BaLaGaO4 (P212121): calculated and measured properties

Volume. In the lab it is 15.42 Å³/atom (diffraction). Calculations give 15.21 Å³/atom with r2SCAN+rVV10, 15.32 Å³/atom with HSE and 15.36 Å³/atom with r²SCAN.